Y3Co13B2 (P6/mmm): theory against experiment

Lattice constant c: calculated: PBE 10.76 Å | expt.: 10.853 Å (295 K, X-ray powder diffraction)
Lattice constant a: calculated: PBE 4.976 Å | expt.: 5.006 Å (295 K, X-ray powder diffraction)